First-principles data

crystal & space group & case & experiment & functional & volume [Å³/atom] \\
\hline
Ga2Ni4La3 & C2/m, monoclinic & biaxially strained by -0.8% in the (100) plane & unstrained Ga2Ni4La3 (C2/m): volume 19.89 Å³/atom (diffraction) & MACE-MPA-0 (machine-learned potential) & 19.7 \\
titanium monoboride & Pnma, orthorhombic & +1.5% uniaxial deformation along [100] & unstrained TiB (Pnma): volume 10.67 Å³/atom (diffraction) & DFT (PBEsol) & 10.5 \\
Ba2Ag4Sn3P & P-4m2 & - & - & GAM & 28.4 \\
NaF5 & I4_1/amd, tetragonal & P = 20 GPa & - & MACE-MPA-0 (machine-learned potential) & 10.3 \\
GaNiW4S8 & F-43m, cubic & - & - & HSE06 hybrid DFT & 17.1 \\
Hf3GeN & Cmcm, orthorhombic & - & - & DFT (PBEsol) & 15.8 \\
Mg3Sc2O6 & R3m & - & - & r2SCAN meta-GGA & 12.1 \\
Pd3Ge & Fm-3m, cubic & - & - & DFT (PBEsol) & 14.5 \\
AlB2N3 & P6_3/m, hexagonal & - & - & r2SCAN+rVV10 & 10.3 \\
W6TaHf2 & C2/m, monoclinic & - & - & HSE12 & 17.0 \\
CaSiP2O8 & C2/c, monoclinic & -2.4% uniaxial deformation along [001] & - & DFT (PBEsol) & 11.0 \\
rock-salt indium(III) phosphide & - & biaxially strained by -1.5% in the (001) plane & unstrained InP (F-43m): volume 25.03 Å³/atom (diffraction) & DFT (PBEsol) & 19.9 \\
GaIn5As4Sb2 & P3m1, trigonal & - & - & PET-OMAD-S (machine-learned potential) & 29.4 \\
Pt3NbSe6Te2 & P3m1, trigonal & - & - & SCAN+rVV10 & 22.8 \\
CuRu2Ti3 & P4/mmm, tetragonal & +2.4% uniaxial deformation along [001] & - & r2SCAN meta-GGA & 14.6 \\
GaCo4 & I4/m, tetragonal & biaxially strained by -1.2% in the (001) plane & - & DFT (PBEsol) & 10.7 \\
Sr2NiWO6 & I4/m & - & volume 12.22 Å³/atom (diffraction) & DFT (PBEsol) & 12.0 \\
PtCu3Ag3 & Cmcm, orthorhombic & biaxially strained by +0.5% in the (100) plane & - & EAM (force field) & 14.4 \\
Cu4IrTi & F-43m, cubic & biaxially strained by +2.4% in the (001) plane & - & HSE06 hybrid DFT & 12.9 \\
VPtGeSi & P4mm, tetragonal & - & - & TM & 14.2 \\
LaRuC2 & Cmcm & - & - & r2SCAN meta-GGA & 14.3 \\
C5FeSe5 & C2/c, monoclinic & biaxially strained by +2% in the (100) plane & - & rVV10 & 24.7 \\
Al2MnB2 & P4/mbm, tetragonal & - & - & r2SCAN meta-GGA & 10.0 \\
TiFeO3 & R3c & - & TiFeO3 (R-3): volume 10.53 Å³/atom (diffraction) & CHGNet 0.3.0 (machine-learned potential) & 10.8 \\